Li2Ga2GeS6 [Fdd2]
functional: HSE06
calculated E$_g$ (direct): 3.78 eV
calculated band gap including spin-orbit coupling: 3.72 eV
experiment: band gap = 3.65 eV, band gap = 3.51 eV (orthorhombic, 300 K)

CuBe2GaTe4 [I-42m]
functional: HSE06
calculated E$_g$ (direct): 2.33 eV

α-Mg$_2$V$_2$O$_7$
functional: HSE06
calculated E$_g$ (direct): 4.79 eV

α-Na$_2$UO$_4$
functional: HSE06
calculated E$_g$ (direct): 3.94 eV
calculated band gap including spin-orbit coupling: 3.60 eV
D$_{calc}$: 5.91 g cm⁻³
E$_{compound}$ − E$_{competing}$ phases: -23 meV atom⁻¹
experiment: Na2UO4 (orthorhombic, Fmmm): density = 5.51 g/cm³

Nb$_3$Sb$_2$Te$_5$ [No. 217]
functional: r2SCANh
calculated E$_g$ (direct): 1.63 eV
calculated band gap including spin-orbit coupling: 1.34 eV
D$_{calc}$: 8.05 g cm⁻³
E$_{compound}$ − E$_{competing}$ phases: -8 meV atom⁻¹

Ba$_7$B$_4$S$_{13}$ [No. 15]
functional: HSE06
calculated E$_g$ (direct): 3.41 eV

K2PtCl6-type Tl$_2$ZrCl$_6$
functional: HSE06
calculated E$_g$ (direct): 4.69 eV
calculated band gap including spin-orbit coupling: 4.50 eV

Gd4N2Se3 [C2/m]
functional: HSE06
calculated E$_g$ (direct): 2.24 eV

Zn$_3$TeO$_6$ [No. 148]
functional: HSE06
calculated E$_g$ (direct): 3.57 eV
calculated band gap including spin-orbit coupling: 3.39 eV
D$_{calc}$: 6.18 g cm⁻³
E$_{compound}$ − E$_{competing}$ phases: 32 meV atom⁻¹

alpha-Zn$_2$V$_2$O$_7$ [No. 15]
functional: HSE06
calculated E$_g$ (direct): 4.10 eV

BaAgTeF [No. 129]
functional: HSE06
calculated E$_g$ (direct): 2.52 eV

tetragonal YNbO$_4$, NSP calculation
functional: HSE06
calculated E$_g$ (direct): 5.74 eV
D$_{calc}$: 5.53 g cm⁻³
experiment: YNbO4 (C2/c): band gap = 4.1 eV (powder, absorption edge and luminescence excitation); YNbO4 (fergusonite, tetragonal, I41/a): density = 5.7 g/cm³ (natural mineral)

arsenopyrite-type RuSbTe [P21/c]
functional: HSE06
calculated E$_g$ (direct): 1.27 eV
experiment: band gap = 0.5 eV (thermal gap, from data above 500 K, resistivity vs temperature)

AgGaTeSe [Cc]
functional: HSE06
calculated E$_g$ (direct): 1.28 eV
calculated band gap including spin-orbit coupling: 1.16 eV

LiHoO$_2$ [No. 14]
functional: HSE06
remark: 4f levels left out
calculated E$_g$ (direct): 5.71 eV

Ga2Si2O7 [C2/c]
functional: HSE06
calculated E$_g$ (direct): 5.94 eV
calculated band gap including spin-orbit coupling: 5.94 eV
D$_{calc}$: 4.18 g cm⁻³
E$_{compound}$ − E$_{competing}$ phases: 36 meV atom⁻¹

Ba2GeAs2 [P21/c]
functional: HSE06
calculated E$_g$ (direct): 1.17 eV
calculated band gap including spin-orbit coupling: 0.91 eV

kesterite Ag$_2$ZnSnTe$_4$
functional: HSE06
calculated E$_g$ (direct): 0.86 eV
calculated band gap including spin-orbit coupling: 0.63 eV

ZnNiGeO4 [P4122]
functional: HSE06
calculated E$_g$ (direct): 3.75 eV
D$_{calc}$: 6.06 g cm⁻³
E$_{compound}$ − E$_{competing}$ phases: -20 meV atom⁻¹

NaCaBN2 [Pnma]
functional: HSE06
calculated E$_g$ (direct): 3.00 eV

Ca3V2O7 [Cmc21]
functional: HSE06
calculated E$_g$ (direct): 2.26 eV

perovskite NdVO$_3$
functional: HSE06
remark: 4f levels left out
calculated E$_g$ (direct): 2.79 eV

BiZn$_2$VO$_6$ [No. 2]
functional: r2SCAN
calculated E$_g$ (direct): 3.02 eV
experiment: band gap = 2.4 eV (powder, diffuse reflectance)

Ca2Ge3O8 [C2/m]
functional: HSE06
calculated E$_g$ (direct): 5.41 eV
calculated band gap including spin-orbit coupling: 5.09 eV
D$_{calc}$: 4.68 g cm⁻³
E$_{compound}$ − E$_{competing}$ phases: 16 meV atom⁻¹